* ZnCr2O4 (Fd-3m): rVV10 E_form -2.05 eV atom⁻¹; vs lab value: formation enthalpy = -1550 kJ/mol (298 K, thermochemical tables)
* Rh2S3 (Pbcn): B3LYP E_form -0.64 eV atom⁻¹; vs lab value: formation enthalpy = -243 kJ/mol (orthorhombic, 298 K)
* CsPbI2Br (Pnma): PBE+D3 E_form -1.12 eV atom⁻¹
* rhombohedral NaLuS2 (R-3m): revPBE+D3 E_form -1.96 eV atom⁻¹
* tetragonal CdSiP2 (I-42d): r2SCANh E_form -0.30 eV atom⁻¹; vs lab value: formation enthalpy = -108.8 kJ/mol, or -0.2819 eV/atom
* C15 LaRu2 (Fd-3m): B3LYP E_form -0.23 eV atom⁻¹
* tetragonal CoSb2O6 (P4_2/mnm): r2SCAN+U E_form -1.64 eV atom⁻¹
* ilmenite-type NaBiO3: r2SCAN0 E_form -1.19 eV atom⁻¹